At the TPSS level, orthorhombic PdAuSn₈ intermetallic (space group C222, No. 21) shows a density of states within about 0.2 eV of the Fermi energy of 0.437 states/eV per atom.

At the LDA level, orthorhombic K₂HfWF₁₂ (potassium hafnium tungsten fluoride) (space group Cmmm, No. 65) shows a crystallographic density Dx of 4.421 g cm⁻³, a mean NN distance of 1.975 Å, a unit-cell parameter a of 7.228 Å, a unit cell dimension b of 7.596 Å, a c of 9.145 Å and an avg. NN distance at the Hf site (6 neighbors) of 1.987 Å.

At the revPBE level, rhombohedral InGaO₃ (indium gallium oxide) (space group R3̄, No. 148) shows a calculated Eg of 1.6 eV. When InGaO3 (β-Ga2O3 type, C2/m) is measured, the band gap is 3.3 eV (approximate).

According to MACE-MPA-0 (machine-learned potential), orthorhombic ZrHfS₃O (space group Imma, No. 74) (Imm2 order with 36% unlike pairs) has a heat of formation of -1.9 eV per atom.

According to rVV10, rhombohedral Ga₂TeSe (space group R3m, No. 160) (remark: doubtful: the gap is so narrow that the bands may be inverted) has an electron effective mass of 0.17 mₑ.

According to PBEsol, ilmenite-type SnMgO₃ (space group R3̄, No. 148) has a hole conductivity effective mass (directional harmonic mean) of 1.803 mₑ.

According to PBE, 4H-ZnS (space group P6₃mc, No. 186) (started as P63mc (form 1)) has a single-crystal elastic constant C33 of 134.6 GPa, a single-crystal elastic constant C44 of 28.27 GPa and an energy difference ΔE with respect to the wurtzite phase of -1.40 meV atom⁻¹.

At the HSE06 level, a 2D slab of BiScSe₂Te shows a calculated minimum direct band gap of 2.269 eV.

According to r²SCAN, tetragonal SrAg₂Si₂ (strontium silver silicide) (space group I4/mmm, No. 139) has a unit-cell parameter a of 4.390 Å, a c of 10.48 Å, a crystallographic density Dx of 5.911 g cm⁻³ and a mean NN distance of 2.647 Å. As measured, SrAg2Si2 (I4/mmm) has a = 4.38, c = 10.48 Å and a density of 5.94 g/cm³ (ThCr2Si2 type, X-ray density, X-ray diffraction).

According to MS2, tetragonal NbP (niobium phosphide) (space group I4₁md, No. 109) has a volume per atom of 16 Å³/atom.

At the rev-vdW-DF2 level, cubic Fe (space group Fm3̄m, No. 225) (remark: doubtful) shows a volume per atom of 10 Å³/atom. Experiment gives it a volume of 11.58 Å³/atom (diffraction).

At the PBE level, tetragonal CoAgZn₂ intermetallic (space group P4/mmm, No. 123) (+1% biaxial strain in the (001) plane) (remark: doubtful) shows a longest Zn–neighbour distance in the first coordination sphere of 2.893 Å.

At the PBE level, hexagonal YCo₄Si (yttrium cobalt silicide) (space group P6̄m2, No. 187) shows a heat of formation of -0.4 eV per atom.

According to Stillinger-Weber (force field), CdHgSe2 (space group P-4m2) (on the lattice of CdHgS2) has a bulk modulus B of 72 GPa.

At the PBE+D3(BJ) level, hexagonal TiZrS₄ (titanium zirconium sulfide) (space group P6̄m2, No. 187) shows a heat of formation of -1.4 eV per atom.

According to r²SCAN, RbTe2Se6 (space group R-3m) has a unit-cell parameter a of 9.545 Å, a c of 24.12 Å, a crystallographic density Dx of 4.265 g cm⁻³, a mean NN distance of 2.716 Å, a minimum distance from Te to its nearest neighbors of 2.682 Å and a longest Te–neighbour distance in the first coordination sphere of 3.060 Å.

According to PET-OMat-S (machine-learned potential), tetragonal VBi₂AsO₈ (space group I4̄, No. 82) (remark: without LO-TO splitting) has a highest-frequency Γ mode without LO–TO splitting of 774 cm-1.

At the PBE level, Sc2SbFeO6 (space group Cm) shows a net magnetization of 0.5 μ_B/atom.

According to HSE06@PBE, tetragonal MgZnO₂ (magnesium zinc oxide) (space group P4/mmm, No. 123) (-1.5% biaxial strain in the (100) plane) has a calculated minimum direct band gap of 4.304 eV. As measured, MgZnO2 (alloy, P63mc) has a band gap of 4.5 eV (film).

At the r²SCAN level, a 2D slab of VReS₄ (vanadium rhenium sulfide) (+4.5% uniaxial strain along a shortest lattice vector) shows an electron affinity of 4.9 eV.

According to PET-OMat-S (machine-learned potential), tetragonal CdGe₄S₅ (space group I4/mmm, No. 139) (remark: without LO-TO splitting) has a highest-frequency Γ mode without LO–TO splitting of 227 cm-1.

According to r2SCAN+D3(BJ), monoclinic MoReS₄ (molybdenum rhenium sulfide) (space group C2/m, No. 12) has a heat of formation of -0.7 eV per atom.

According to PBE+D3(BJ), monoclinic MoCrSe₆ (molybdenum chromium selenide) (space group Pm, No. 6) has a first-shell ⟨d⟩ at the Se site of 2.281 Å.

According to HSEsol, orthorhombic TiSnSi₂O₈ (space group Cmmm, No. 65) has a calculated Eg of 3.5 eV.